TiV2RuN2 (Imm2) / r²SCAN / volume per atom: 11 Å³/atom
ZrGaAl2 (I4/mmm) / r2SCAN-L / volume per atom: 17 Å³/atom
ScNbMoGa (P4mm), -0.5% biaxial strain in the (110) plane / optB88-vdW / volume per atom: 18 Å³/atom
MgZrRuRh (P4mm) / PET-OMat-S (machine-learned potential) / volume per atom: 16 Å³/atom
V4SnO2Se (P-6m2) / r²SCAN / volume per atom: 13 Å³/atom
CSe2 (carbon diselenide) (C2/c) / r2SCAN+D3(BJ) / volume per atom: 30 Å³/atom
NbV2Mo (F-43m) / HSE06 / volume per atom: 15 Å³/atom
B1 strontia, at 12 GPa / rigid-ion Morse (force field) / volume per atom: 15 Å³/atom; vs expt.: SrO (Fm-3m) at ambient pressure: volume = 17.18 Å³/atom (diffraction)
rhombohedral lanthanum aluminum oxide (R-3c), +1.6% uniaxial strain along [0001] / PET-OMAD-S (machine-learned potential) / volume per atom: 11 Å³/atom; vs expt.: unstrained LaAlO3 (R-3c): volume = 10.85 Å³/atom (diffraction)
Al3P2Sb (Imm2) / PBEsol / volume per atom: 23 Å³/atom
ordered Si0.5Sn0.5 (Imm2) / MACE-MPA-0 (machine-learned potential) / volume per atom: 29 Å³/atom
PdAg (P-6m2) / vdW-DF3-opt1 / volume per atom: 16 Å³/atom
B3P2Sb (P-4m2) / r²SCAN / volume per atom: 14 Å³/atom
TiMoS3Te (P3m1) / rVV10 / volume per atom: 21 Å³/atom
LaAg2Au2 (Immm) / PET-OMat-S (machine-learned potential) / volume per atom: 22 Å³/atom
LuTaO4 (lutetium tantalate) (I4_1/a) / BLYP / volume per atom: 13 Å³/atom; vs expt.: LuTaO4 (P2/c): volume = 11.92 Å³/atom (diffraction)